Relaxed structures from a DFT study of vanadium (V, which isn't a vacancy) on Si's site in ZrSiO4 (I41/amd)

They can include metastable forms and reference structures, such as a clean host or a free molecule. Learned potentials proposed many of the starting structures, and made any amorphous part.

A periodic cell (O64Si15VZr16, charge -3, net moment 2 μB), relaxed in HSE06 with forces of up to 0.13 eV/Å left:
96
Lattice="6.6226 -6.6226 5.988 6.6226 6.6226 5.988 -6.6226 -6.6226 5.988" pbc="T T T"
O -1.143 -1.609 2.647
O 1.261 -1.617 2.685
Si 0.029 -1.638 3.734
Zr 3.255 1.652 3.819
O 3.31 -2.87 4.172
O 3.328 -0.443 4.175
O 0.016 -2.877 4.8
O 0.016 -0.474 4.867
Zr 0 -4.969 5.24
Si 3.313 -1.656 5.24
O -4.494 -4.972 5.617
O 4.496 -4.953 5.615
O -2.083 -4.969 5.691
O 2.091 -4.952 5.68
O 4.554 1.639 5.682
O 2.126 1.639 5.809
O 2.098 -1.659 6.309
O 4.526 -1.64 6.304
Si -3.329 -4.966 6.741
Si 3.33 -4.939 6.747
Zr 0.003 -1.662 6.719
Zr 6.62 -1.71 6.659
Zr 6.606 5.016 6.679
O 6.645 -6.266 6.842
Si 3.373 1.629 6.8
O 6.638 -3.667 6.855
O -0.013 -6.165 7.129
O -0.001 -3.754 7.142
O 6.624 0.429 7.178
O 6.629 2.863 7.169
O -3.355 -6.178 7.813
O 3.358 -6.111 7.834
O -3.355 -3.745 7.804
O 3.353 -3.707 7.796
O 3.383 0.394 7.848
O 3.4 2.813 7.878
Zr -3.326 -8.263 8.223
Zr 3.33 -8.26 8.234
Si -0.006 -4.966 8.231
V 6.602 -4.978 8.234
Zr 3.327 -1.672 8.244
Si 6.625 1.65 8.237
O -1.26 -8.207 8.619
O 1.158 -8.19 8.59
O -1.23 -1.729 8.613
O 1.217 -1.728 8.608
O 5.413 -1.702 8.654
O 7.846 -1.699 8.663
O -1.227 -4.967 9.29
O 1.207 -4.961 9.299
O 5.426 1.642 9.338
O 7.837 1.654 9.327
O 5.321 -4.955 9.63
O 7.921 -4.961 9.609
Si -0.025 -8.217 9.667
Si -0.004 -1.714 9.673
Si 6.625 -1.675 9.726
Zr 3.321 1.666 9.736
Zr 3.357 -4.986 9.791
Zr 9.929 1.657 9.75
O 9.949 -2.869 10.148
O 9.931 -0.443 10.145
O 3.319 -9.513 10.198
O 3.295 -7.055 10.2
O 3.29 -2.876 10.163
O 3.315 -0.448 10.16
O -0.003 -0.461 10.646
O -0.017 -9.464 10.658
O -0.016 -7.036 10.785
O 0 -2.902 10.776
O 6.619 -2.841 10.849
O 6.621 -0.43 10.777
Zr 0.007 -11.591 11.196
Si 3.312 -8.283 11.236
Zr -0.001 -4.967 11.228
Si 3.306 -1.662 11.228
Si 9.931 -1.657 11.22
Zr 6.622 -4.964 11.26
O 2.065 -4.969 11.681
O 4.506 -4.97 11.812
O 2.099 -8.263 12.308
O 4.525 -8.283 12.311
O 2.092 -1.678 12.293
O 4.521 -1.654 12.295
O 11.159 -1.672 12.257
O 8.701 -1.65 12.258
Zr 6.635 -1.648 12.72
Si 3.253 -4.972 12.784
O 6.623 -6.208 13.18
O 6.619 -3.736 13.174
O 3.238 -6.198 13.844
O 3.239 -3.751 13.849
Zr 3.294 -8.297 14.222
Si 6.621 -4.969 14.222
O 5.382 -4.967 15.264
O 7.854 -4.972 15.27

A periodic cell (O64Si15VZr16, charge +1), relaxed in DD-RSH-CAM:
96
Lattice="6.6226 -6.6226 5.988 6.6226 6.6226 5.988 -6.6226 -6.6226 5.988" pbc="T T T"
O -1.206 -1.656 2.662
O 1.206 -1.655 2.661
Si 0 -1.652 3.741
Zr 3.384 1.655 3.759
O 3.316 -2.865 4.165
O 3.319 -0.443 4.166
O 0 -2.856 4.823
O 0 -0.425 4.802
Zr 0 -4.968 5.24
Si 3.313 -1.655 5.24
O -4.543 -4.968 5.678
O -2.112 -4.968 5.657
O 2.113 -4.968 5.657
O 4.543 -4.967 5.678
O 2.11 1.655 5.67
O 4.531 1.655 5.669
O 2.104 -1.652 6.315
O 4.525 -1.649 6.315
Si -3.316 -4.968 6.739
Si 3.316 -4.968 6.739
Zr 0 -1.667 6.734
Zr 6.623 -1.584 6.721
Si 3.315 1.655 6.746
Zr 6.623 4.894 6.72
O 6.622 -6.225 7.138
O 6.623 -3.71 7.14
O 0 -6.175 7.151
O 0 -3.761 7.151
O 6.623 0.458 7.158
O 6.623 2.852 7.159
O -3.311 -6.174 7.818
O 3.312 -6.174 7.819
O -3.312 -3.762 7.818
O 3.312 -3.762 7.818
O 3.319 0.447 7.82
O 3.319 2.862 7.82
Zr -3.31 -8.28 8.234
Zr 3.31 -8.28 8.234
Si 0 -4.968 8.22
V 6.623 -4.968 8.234
Zr 3.311 -1.655 8.235
Si 6.623 1.655 8.247
O -1.208 -8.272 8.648
O 1.208 -8.272 8.648
O -1.207 -1.664 8.648
O 1.207 -1.664 8.648
O 5.416 -1.657 8.649
O 7.829 -1.657 8.65
O -1.196 -4.968 9.31
O 1.197 -4.968 9.309
O 5.366 -4.968 9.33
O 7.88 -4.969 9.329
O 5.416 1.655 9.317
O 7.829 1.655 9.317
Si 0 -8.276 9.722
Zr 3.239 -4.968 9.748
Si 0 -1.66 9.722
Si 6.623 -1.661 9.729
Zr 3.322 1.655 9.734
Zr 9.924 1.655 9.734
O 3.307 -9.487 10.153
O 3.304 -7.066 10.154
O 3.304 -2.87 10.154
O 9.942 -2.87 10.154
O 3.307 -0.448 10.153
O 9.939 -0.448 10.153
O 0 -9.481 10.799
O 0 -7.06 10.799
O 0 -2.876 10.799
O 6.623 -2.889 10.79
O 0 -0.454 10.798
O 6.622 -0.458 10.811
Zr 0 -11.591 11.153
Si 3.31 -8.277 11.228
Zr 0 -4.968 11.229
Si 3.31 -1.658 11.228
Si 9.936 -1.658 11.228
Zr 6.623 -4.968 11.303
O 2.092 -4.968 11.657
O 4.514 -4.968 11.658
O 2.098 -8.271 12.302
O 4.52 -8.274 12.303
O 2.098 -1.664 12.302
O 4.519 -1.661 12.303
O 8.726 -1.661 12.303
O 11.148 -1.664 12.302
Si 3.308 -4.968 12.735
Zr 6.623 -1.646 12.723
O 6.623 -6.174 13.147
O 6.623 -3.762 13.147
O 3.304 -6.176 13.808
O 3.304 -3.76 13.808
Zr 3.312 -8.279 14.222
Si 6.623 -4.968 14.222
O 5.417 -4.968 15.297
O 7.828 -4.968 15.297

A periodic cell (O64Si15VZr16, net moment 1 μB), relaxed in DD-RSH-CAM with forces of up to 0.29 eV/Å left:
96
Lattice="6.6226 -6.6226 5.988 6.6226 6.6226 5.988 -6.6226 -6.6226 5.988" pbc="T T T"
O -1.203 -1.641 2.657
O 1.211 -1.648 2.665
Si 0.001 -1.656 3.737
Zr 3.34 1.651 3.778
O 3.315 -2.868 4.165
O 3.325 -0.451 4.164
O -0.002 -2.869 4.81
O -0.009 -0.454 4.823
Zr 0.002 -4.972 5.239
Si 3.313 -1.659 5.237
O -4.517 -4.961 5.653
O -2.102 -4.969 5.665
O 2.103 -4.973 5.666
O 4.519 -4.98 5.654
O 4.533 1.65 5.674
O 2.116 1.653 5.707
O 2.103 -1.657 6.309
O 4.52 -1.647 6.311
Si -3.315 -4.972 6.738
Si 3.316 -4.971 6.739
Zr 0 -1.665 6.728
Zr 6.62 -1.634 6.699
Zr 6.624 4.936 6.697
Si 3.329 1.653 6.76
O 6.654 -6.24 7.027
O 6.593 -3.703 7.027
O 0 -6.178 7.148
O 0 -3.764 7.147
O 6.623 0.448 7.159
O 6.624 2.854 7.159
O -3.323 -6.181 7.81
O 3.331 -6.175 7.819
O -3.33 -3.767 7.818
O 3.324 -3.76 7.81
O 3.333 0.442 7.83
O 3.336 2.864 7.829
Zr -3.314 -8.279 8.232
Zr 3.318 -8.276 8.229
Si 0.001 -4.971 8.225
V 6.623 -4.971 8.233
Zr 3.314 -1.663 8.232
Si 6.623 1.651 8.239
O -1.208 -8.262 8.633
O 1.212 -8.258 8.636
O -1.212 -1.684 8.635
O 1.21 -1.68 8.634
O 7.827 -1.679 8.645
O 5.412 -1.672 8.653
O -1.203 -4.971 9.303
O 1.204 -4.971 9.304
O 5.417 1.652 9.317
O 7.829 1.651 9.316
O 7.894 -5.002 9.437
O 5.353 -4.941 9.438
Si 0.001 -8.265 9.704
Si -0.001 -1.677 9.704
Si 6.623 -1.665 9.725
Zr 9.929 1.649 9.74
Zr 3.316 1.652 9.737
Zr 3.284 -4.968 9.764
O 3.315 -9.485 10.148
O 9.932 -0.456 10.149
O 3.305 -7.071 10.155
O 3.299 -2.868 10.153
O 9.941 -2.872 10.156
O 3.309 -0.451 10.154
O 0.003 -9.478 10.757
O 0 -7.061 10.791
O 0.002 -2.88 10.79
O 6.632 -2.866 10.811
O -0.001 -0.464 10.757
O 6.624 -0.451 10.797
Zr 0 -11.594 11.176
Si 3.31 -8.281 11.226
Zr -0.001 -4.969 11.224
Si 3.311 -1.66 11.226
Si 9.936 -1.661 11.226
Zr 6.624 -4.971 11.273
O 2.091 -4.971 11.661
O 4.507 -4.974 11.694
O 2.1 -8.275 12.297
O 4.515 -8.285 12.304
O 2.104 -1.673 12.3
O 4.52 -1.663 12.298
O 8.73 -1.657 12.303
O 11.147 -1.667 12.296
Si 3.294 -4.972 12.747
Zr 6.625 -1.654 12.713
O 6.622 -6.182 13.151
O 6.623 -3.759 13.151
O 3.287 -6.183 13.817
O 3.291 -3.763 13.819
Zr 3.306 -8.289 14.223
Si 6.623 -4.971 14.22
O 5.41 -4.971 15.288
O 7.835 -4.97 15.288

A periodic cell (O64Si15VZr16, charge -1, net moment 2 μB), relaxed in DD-RSH-CAM:
96
Lattice="6.6226 -6.6226 5.988 6.6226 6.6226 5.988 -6.6226 -6.6226 5.988" pbc="T T T"
O -1.21 -1.629 2.668
O 1.211 -1.628 2.668
Si 0 -1.654 3.737
Zr 3.293 1.655 3.803
O 3.31 -2.862 4.168
O 3.325 -0.452 4.169
O 0 -2.873 4.804
O 0 -0.468 4.838
Zr -0.001 -4.968 5.239
Si 3.312 -1.656 5.241
O -4.5 -4.968 5.643
O 4.5 -4.968 5.642
O -2.095 -4.968 5.676
O 2.096 -4.968 5.675
O 4.538 1.655 5.686
O 2.122 1.655 5.763
O 2.105 -1.658 6.313
O 4.517 -1.644 6.311
Si -3.314 -4.968 6.743
Si 3.314 -4.968 6.743
Zr -0.001 -1.665 6.72
Zr 6.623 -1.674 6.676
Zr 6.623 4.984 6.677
Si 3.347 1.655 6.783
O 6.622 -6.262 6.94
O 6.623 -3.674 6.94
O 0 -6.171 7.147
O 0 -3.765 7.146
O 6.623 0.447 7.165
O 6.623 2.863 7.165
O -3.339 -6.178 7.812
O 3.339 -6.178 7.812
O -3.34 -3.757 7.812
O 3.339 -3.758 7.812
O 3.353 0.441 7.848
O 3.353 2.868 7.848
Zr -3.322 -8.268 8.232
Zr 3.323 -8.268 8.235
Si 0 -4.968 8.233
V 6.623 -4.968 8.234
Zr 3.323 -1.667 8.234
Si 6.623 1.655 8.236
O -1.213 -8.237 8.62
O 1.214 -8.237 8.619
O -1.214 -1.699 8.62
O 1.214 -1.699 8.619
O 5.413 -1.685 8.656
O 7.833 -1.684 8.656
O -1.208 -4.968 9.303
O 1.209 -4.968 9.303
O 5.419 1.655 9.321
O 7.827 1.655 9.321
O 5.329 -4.968 9.528
O 7.917 -4.969 9.528
Si 0 -8.244 9.685
Si 0 -1.692 9.685
Si 6.623 -1.66 9.725
Zr 3.32 1.655 9.749
Zr 9.926 1.655 9.746
Zr 3.33 -4.968 9.793
O 3.313 -9.486 10.156
O 3.298 -7.073 10.157
O 3.298 -2.862 10.157
O 9.947 -2.862 10.157
O 3.313 -0.45 10.156
O 9.933 -0.45 10.156
O 0 -9.469 10.705
O 0 -0.467 10.705
O 0 -7.053 10.782
O 0 -2.883 10.782
O 6.623 -2.846 10.825
O 6.623 -0.441 10.792
Zr 0.001 -11.591 11.194
Si 3.311 -8.279 11.228
Zr 0.001 -4.968 11.228
Si 3.311 -1.657 11.228
Si 9.934 -1.657 11.228
Zr 6.622 -4.968 11.263
O 2.085 -4.968 11.674
O 4.501 -4.968 11.752
O 2.106 -8.266 12.299
O 4.518 -8.281 12.3
O 2.106 -1.669 12.299
O 4.518 -1.655 12.3
O 8.728 -1.655 12.301
O 11.139 -1.67 12.299
Zr 6.622 -1.649 12.707
Si 3.276 -4.968 12.771
O 6.623 -6.189 13.164
O 6.623 -3.747 13.164
O 3.27 -6.182 13.836
O 3.27 -3.754 13.836
Zr 3.3 -8.29 14.221
Si 6.623 -4.968 14.222
O 5.402 -4.968 15.281
O 7.844 -4.968 15.28

A periodic cell (O64Si15VZr16, charge -2, net moment 3 μB), relaxed in DD-RSH-CAM with forces of up to 0.16 eV/Å left:
96
Lattice="6.6226 -6.6226 5.988 6.6226 6.6226 5.988 -6.6226 -6.6226 5.988" pbc="T T T"
O -1.212 -1.611 2.668
O 1.213 -1.613 2.668
Si 0 -1.642 3.731
Zr 3.257 1.656 3.833
O 3.309 -2.859 4.168
O 3.327 -0.453 4.172
O 0 -2.874 4.79
O 0 -0.481 4.856
Zr 0 -4.968 5.24
Si 3.312 -1.656 5.24
O -4.484 -4.967 5.621
O 4.486 -4.967 5.623
O -2.093 -4.968 5.689
O 2.094 -4.968 5.689
O 4.549 1.655 5.698
O 2.136 1.654 5.825
O 2.109 -1.659 6.311
O 4.515 -1.641 6.308
Zr 6.623 -1.712 6.649
Zr 6.623 5.016 6.645
Si -3.326 -4.967 6.748
Si 3.326 -4.968 6.749
Zr 0 -1.668 6.709
O 6.626 -6.278 6.822
O 6.626 -3.663 6.828
Si 3.374 1.655 6.809
O 0 -6.169 7.138
O 0 -3.767 7.138
O 6.623 0.443 7.172
O 6.623 2.865 7.172
O -3.357 -6.18 7.812
O 3.357 -6.18 7.812
O -3.355 -3.755 7.811
O 3.355 -3.755 7.812
O 3.382 0.436 7.867
O 3.382 2.874 7.867
Zr -3.331 -8.259 8.235
Zr 3.331 -8.259 8.234
Si 0 -4.968 8.233
V 6.618 -4.977 8.234
Zr 3.331 -1.676 8.234
Si 6.623 1.654 8.235
O -1.219 -8.209 8.601
O 1.219 -8.209 8.601
O -1.218 -1.728 8.599
O 1.219 -1.728 8.6
O 5.41 -1.702 8.656
O 7.836 -1.701 8.657
O -1.211 -4.968 9.296
O 1.211 -4.968 9.296
O 5.422 1.655 9.33
O 7.824 1.655 9.33
O 5.314 -4.961 9.645
O 7.929 -4.962 9.641
Si 0 -8.217 9.659
Si 0 -1.72 9.658
Si 6.623 -1.671 9.72
Zr 3.363 -4.967 9.822
Zr 3.323 1.655 9.758
Zr 9.923 1.655 9.758
O 3.315 -9.481 10.156
O 3.295 -7.075 10.16
O 3.295 -2.86 10.16
O 9.951 -2.859 10.16
O 3.314 -0.453 10.156
O 9.932 -0.453 10.156
O 0 -9.455 10.644
O 0 -0.482 10.64
O 0 -7.042 10.77
O 0 -2.895 10.769
O 6.623 -2.829 10.848
O 6.623 -0.438 10.778
Zr 0.001 -11.591 11.189
Si 3.311 -8.278 11.228
Zr -0.001 -4.97 11.228
Si 3.311 -1.656 11.228
Si 9.935 -1.656 11.228
Zr 6.623 -4.966 11.266
O 2.074 -4.968 11.686
O 4.486 -4.969 11.815
O 2.109 -8.263 12.296
O 4.515 -8.281 12.3
O 2.109 -1.673 12.296
O 4.514 -1.653 12.3
O 8.732 -1.653 12.3
O 11.138 -1.673 12.296
Zr 6.623 -1.644 12.699
Si 3.248 -4.968 12.798
O 6.623 -6.199 13.177
O 6.623 -3.736 13.178
O 3.24 -6.186 13.856
O 3.24 -3.749 13.856
Zr 3.291 -8.299 14.222
Si 6.623 -4.968 14.222
O 5.391 -4.967 15.267
O 7.854 -4.967 15.267

A periodic cell (O64Si15VZr16, charge -3), relaxed in DD-RSH-CAM with forces of up to 0.12 eV/Å left:
96
Lattice="6.6226 -6.6226 5.988 6.6226 6.6226 5.988 -6.6226 -6.6226 5.988" pbc="T T T"
O -1.181 -1.618 2.669
O 1.23 -1.605 2.665
Si 0.023 -1.636 3.733
Zr 3.296 1.654 3.792
O 3.311 -2.86 4.16
O 3.329 -0.448 4.18
O 0.015 -2.864 4.789
O 0.027 -0.464 4.848
Zr 0.011 -4.963 5.235
Si 3.314 -1.661 5.236
O -4.499 -4.968 5.646
O 4.503 -4.939 5.623
O -2.093 -4.957 5.668
O 2.103 -4.955 5.687
O 4.546 1.66 5.674
O 2.135 1.666 5.76
O 2.111 -1.67 6.309
O 4.523 -1.651 6.299
Si -3.307 -4.954 6.738
Si 3.335 -4.951 6.739
Zr 0.008 -1.667 6.718
Zr 6.631 -1.679 6.678
Zr 6.627 4.984 6.684
Si 3.363 1.662 6.777
O 6.567 -6.253 6.921
O 6.655 -3.684 6.95
O -0.012 -6.167 7.137
O 0.001 -3.768 7.15
O 6.627 0.44 7.16
O 6.618 2.853 7.167
O -3.328 -6.158 7.806
O 3.364 -6.159 7.799
O -3.326 -3.744 7.802
O 3.356 -3.746 7.81
O 3.369 0.445 7.83
O 3.379 2.863 7.849
Zr -3.309 -8.259 8.228
Zr 3.343 -8.257 8.229
Si -0.001 -4.973 8.229
V 6.612 -4.988 8.23
Zr 3.334 -1.661 8.233
Si 6.625 1.644 8.232
O -1.194 -8.228 8.625
O 1.227 -8.221 8.621
O -1.202 -1.694 8.624
O 1.221 -1.691 8.615
O 5.43 -1.684 8.657
O 7.846 -1.668 8.655
O -1.202 -4.965 9.304
O 1.212 -4.984 9.291
O 5.433 1.641 9.324
O 7.833 1.647 9.309
O 5.348 -5.01 9.536
O 7.914 -4.95 9.513
Si 0.017 -8.233 9.682
Si 0.012 -1.686 9.682
Si 6.636 -1.654 9.723
Zr 3.324 1.654 9.739
Zr 9.931 1.657 9.738
Zr 3.338 -4.97 9.779
O 9.949 -2.866 10.149
O 3.312 -9.492 10.156
O 3.307 -7.074 10.169
O 3.299 -2.872 10.158
O 3.315 -0.46 10.155
O 9.934 -0.456 10.156
O 0.004 -9.46 10.703
O 0.019 -0.463 10.7
O 0.011 -7.047 10.784
O 0.008 -2.88 10.771
O 6.625 -2.842 10.816
O 6.638 -0.435 10.788
Zr 0.01 -11.586 11.193
Si 3.314 -8.287 11.223
Zr 0.012 -4.964 11.225
Si 3.309 -1.664 11.223
Si 9.932 -1.664 11.223
Zr 6.634 -4.961 11.257
O 2.089 -4.957 11.678
O 4.506 -4.954 11.741
O 2.107 -8.272 12.291
O 4.518 -8.286 12.294
O 2.101 -1.677 12.289
O 4.51 -1.656 12.292
O 8.726 -1.671 12.291
O 11.141 -1.676 12.281
Zr 6.626 -1.651 12.711
Si 3.287 -4.958 12.766
O 6.623 -6.192 13.158
O 6.619 -3.758 13.166
O 3.283 -6.177 13.819
O 3.287 -3.753 13.835
Zr 3.31 -8.284 14.218
Si 6.626 -4.977 14.218
O 5.416 -4.976 15.283
O 7.849 -4.976 15.268

A periodic cell (O64Si15VZr16, charge -3, net moment 2 μB), relaxed in DD-RSH-CAM with forces of up to 0.11 eV/Å left:
96
Lattice="6.6226 -6.6226 5.988 6.6226 6.6226 5.988 -6.6226 -6.6226 5.988" pbc="T T T"
O -1.168 -1.626 2.662
O 1.182 -1.623 2.661
Si 0.007 -1.649 3.735
Zr 3.302 1.63 3.779
O 3.314 -2.885 4.215
O 3.333 -0.428 4.216
O 0.008 -2.868 4.816
O 0.007 -0.467 4.852
Zr 0.008 -4.969 5.237
Si 3.319 -1.656 5.247
O -4.498 -4.952 5.63
O 4.512 -4.95 5.63
O -2.085 -4.951 5.667
O 2.099 -4.952 5.669
O 4.551 1.638 5.675
O 2.125 1.639 5.754
O 2.106 -1.654 6.316
O 4.533 -1.643 6.312
Si -3.31 -4.928 6.73
Si 3.325 -4.928 6.731
Zr 0.008 -1.661 6.722
Zr 6.63 -1.675 6.678
Zr 6.631 4.982 6.723
Si 3.356 1.617 6.77
O 6.628 -6.247 6.923
O 6.63 -3.673 6.947
O 0.007 -6.148 7.132
O 0.007 -3.752 7.151
O 6.63 0.436 7.171
O 6.63 2.844 7.156
O -3.336 -6.08 7.83
O 3.355 -6.082 7.829
O -3.329 -3.7 7.777
O 3.345 -3.7 7.778
O 3.362 0.392 7.819
O 3.373 2.78 7.86
Zr -3.315 -8.266 8.214
Zr 3.331 -8.266 8.214
Si 0.008 -4.96 8.228
V 6.631 -4.977 8.231
Zr 3.329 -1.665 8.236
Si 6.63 1.648 8.234
O -1.171 -8.226 8.612
O 1.186 -8.225 8.612
O -1.201 -1.698 8.627
O 1.216 -1.699 8.627
O 5.424 -1.685 8.662
O 7.836 -1.685 8.663
O -1.196 -4.957 9.299
O 1.212 -4.958 9.298
O 5.432 1.644 9.321
O 7.829 1.644 9.321
O 5.344 -4.953 9.527
O 7.918 -4.954 9.527
Si 0.007 -8.238 9.682
Si 0.008 -1.69 9.698
Si 6.63 -1.661 9.736
Zr 3.326 1.676 9.725
Zr 9.934 1.677 9.726
Zr 3.336 -4.992 9.765
O 3.305 -2.869 10.141
O 9.956 -2.869 10.141
O 3.318 -0.447 10.138
O 9.942 -0.446 10.14
O 3.322 -9.509 10.204
O 3.305 -7.051 10.204
O 0.009 -9.46 10.719
O 0.008 -0.452 10.695
O 0.008 -7.051 10.795
O 0.007 -2.89 10.779
O 6.63 -2.853 10.823
O 6.63 -0.429 10.783
Zr 0.007 -11.593 11.189
Si 3.319 -8.279 11.235
Zr 0.007 -4.963 11.225
Si 3.318 -1.657 11.212
Si 9.943 -1.658 11.212
Zr 6.631 -4.961 11.262
O 2.087 -4.984 11.662
O 4.511 -4.985 11.741
O 2.088 -1.671 12.242
O 4.548 -1.651 12.243
O 8.712 -1.651 12.242
O 11.172 -1.671 12.243
O 2.105 -8.264 12.3
O 4.533 -8.276 12.304
Zr 6.63 -1.646 12.745
Si 3.282 -5.004 12.758
O 6.63 -6.194 13.169
O 6.63 -3.762 13.153
O 3.276 -6.229 13.808
O 3.268 -3.842 13.848
Zr 3.308 -8.287 14.224
Si 6.631 -4.969 14.219
O 5.415 -4.971 15.277
O 7.847 -4.971 15.277

A periodic cell (O64Si15VZr16, charge -3, net moment 4 μB), relaxed in DD-RSH-CAM with forces of up to 0.11 eV/Å left:
96
Lattice="6.6226 -6.6226 5.988 6.6226 6.6226 5.988 -6.6226 -6.6226 5.988" pbc="T T T"
O -1.119 -1.607 2.64
O 1.271 -1.616 2.694
Si 0.038 -1.642 3.733
Zr 3.252 1.65 3.826
O 3.312 -2.864 4.176
O 3.328 -0.447 4.18
O 0.015 -2.873 4.798
O 0.015 -0.482 4.862
Zr 0 -4.969 5.24
Si 3.313 -1.655 5.24
O -4.485 -4.972 5.618
O 4.489 -4.954 5.621
O -2.088 -4.97 5.693
O 2.096 -4.952 5.682
O 4.547 1.637 5.689
O 2.14 1.638 5.816
O 2.105 -1.657 6.305
O 4.521 -1.64 6.3
Si -3.327 -4.968 6.742
Si 3.326 -4.931 6.748
Zr 0.006 -1.666 6.713
Zr 6.619 -1.713 6.651
Zr 6.604 5.016 6.671
O 6.649 -6.271 6.821
O 6.642 -3.665 6.838
Si 3.376 1.618 6.808
O -0.012 -6.155 7.132
O 0 -3.763 7.143
O 6.623 0.435 7.176
O 6.631 2.854 7.166
O -3.358 -6.176 7.809
O 3.36 -6.088 7.841
O -3.356 -3.754 7.803
O 3.353 -3.698 7.787
O 3.381 0.386 7.849
O 3.399 2.79 7.887
Zr -3.328 -8.261 8.227
Zr 3.332 -8.259 8.234
Si -0.007 -4.965 8.235
V 6.595 -4.982 8.234
Zr 3.33 -1.673 8.24
Si 6.626 1.649 8.233
O -1.269 -8.208 8.617
O 1.135 -8.191 8.58
O -1.22 -1.73 8.605
O 1.213 -1.728 8.603
O 5.415 -1.705 8.658
O 7.837 -1.7 8.664
O -1.22 -4.967 9.292
O 1.198 -4.959 9.302
O 5.435 1.642 9.336
O 7.828 1.655 9.325
O 7.922 -4.959 9.625
Si -0.037 -8.213 9.658
O 5.315 -4.952 9.652
Si -0.003 -1.718 9.664
Si 6.624 -1.672 9.726
Zr 3.326 1.668 9.739
Zr 3.357 -4.988 9.8
Zr 9.925 1.66 9.756
O 9.948 -2.862 10.146
O 9.933 -0.449 10.142
O 3.321 -9.506 10.206
O 3.297 -7.061 10.207
O 3.291 -2.867 10.163
O 3.314 -0.456 10.159
O -0.019 -9.449 10.65
O -0.003 -0.474 10.636
O -0.017 -7.042 10.778
O -0.001 -2.896 10.77
O 6.619 -2.833 10.847
O 6.62 -0.435 10.776
Zr 0.008 -11.591 11.191
Si 3.314 -8.283 11.241
Zr -0.002 -4.968 11.228
Si 3.307 -1.661 11.228
Si 9.931 -1.655 11.215
Zr 6.621 -4.963 11.265
O 2.071 -4.969 11.687
O 4.493 -4.97 11.823
O 11.153 -1.67 12.249
O 8.707 -1.647 12.249
O 2.107 -8.264 12.309
O 4.519 -8.281 12.315
O 2.102 -1.677 12.293
O 4.513 -1.656 12.296
Zr 6.637 -1.643 12.716
Si 3.249 -4.971 12.793
O 6.625 -6.2 13.18
O 6.62 -3.745 13.172
O 3.237 -6.188 13.852
O 3.238 -3.755 13.855
Zr 3.292 -8.299 14.222
Si 6.622 -4.968 14.222
O 5.391 -4.966 15.265
O 7.846 -4.971 15.271

A periodic cell (O64Si15VZr16, net moment 1 μB), relaxed in HSE06:
96
Lattice="6.6226 -6.6226 5.988 6.6226 6.6226 5.988 -6.6226 -6.6226 5.988" pbc="T T T"
O -1.22 -1.652 2.667
O 1.209 -1.638 2.655
Si -0.001 -1.656 3.737
Zr 3.337 1.656 3.774
O 3.307 -2.869 4.159
O 3.315 -0.439 4.168
O 0.002 -2.876 4.81
O 0.019 -0.445 4.822
Zr 0 -4.971 5.238
Si 3.312 -1.658 5.238
O -4.527 -4.99 5.653
O -2.096 -4.974 5.665
O 2.095 -4.968 5.666
O 4.525 -4.952 5.653
O 2.106 1.647 5.705
O 4.538 1.652 5.672
O 2.101 -1.664 6.317
O 4.531 -1.655 6.308
Si -3.316 -4.971 6.738
Si 3.315 -4.971 6.739
Zr 0.003 -1.666 6.726
Zr 6.627 -1.633 6.702
Zr 6.618 4.937 6.702
Si 3.327 1.649 6.758
O 6.553 -6.245 7.036
O 6.691 -3.697 7.036
O -0.001 -6.184 7.148
O 0 -3.758 7.148
O 6.623 0.44 7.159
O 6.622 2.863 7.159
O -3.333 -6.181 7.821
O 3.318 -6.19 7.809
O -3.32 -3.752 7.808
O 3.332 -3.761 7.821
O 3.335 0.43 7.827
O 3.329 2.867 7.829
Zr -3.319 -8.275 8.232
Zr 3.313 -8.28 8.232
Si 0 -4.971 8.225
V 6.622 -4.971 8.232
Zr 3.318 -1.667 8.232
Si 6.622 1.652 8.238
O -1.222 -8.258 8.636
O 1.215 -8.264 8.634
O -1.216 -1.678 8.635
O 1.22 -1.684 8.636
O 5.412 -1.681 8.643
O 7.842 -1.668 8.655
O -1.212 -4.97 9.305
O 1.211 -4.971 9.305
O 5.409 1.651 9.316
O 7.836 1.652 9.315
O 5.348 -5.04 9.427
O 7.896 -4.902 9.427
Si -0.003 -8.267 9.705
Si 0.002 -1.676 9.706
Si 6.622 -1.664 9.725
Zr 3.317 1.648 9.738
Zr 9.927 1.655 9.738
Zr 3.285 -4.975 9.761
O 3.315 -0.45 10.147
O 3.306 -9.501 10.155
O 3.296 -7.069 10.151
O 3.307 -2.88 10.155
O 9.949 -2.873 10.151
O 9.938 -0.441 10.155
O -0.005 -9.487 10.759
O 0.001 -7.055 10.792
O -0.002 -2.887 10.792
O 6.603 -2.875 10.81
O 0.004 -0.455 10.759
O 6.619 -0.444 10.798
Zr -0.001 -11.594 11.184
Si 3.311 -8.283 11.226
Zr -0.001 -4.971 11.226
Si 3.309 -1.661 11.226
Si 9.933 -1.659 11.226
Zr 6.622 -4.971 11.267
O 2.083 -4.972 11.66
O 4.516 -4.967 11.692
O 2.098 -8.267 12.301
O 4.53 -8.278 12.297
O 2.091 -1.664 12.296
O 4.521 -1.655 12.305
O 8.715 -1.664 12.297
O 11.146 -1.675 12.301
Si 3.295 -4.969 12.746
Zr 6.619 -1.654 12.714
O 6.623 -6.191 13.151
O 6.621 -3.751 13.151
O 3.292 -6.186 13.817
O 3.286 -3.75 13.815
Zr 3.309 -8.284 14.22
Si 6.622 -4.971 14.22
O 5.402 -4.97 15.288
O 7.842 -4.972 15.288
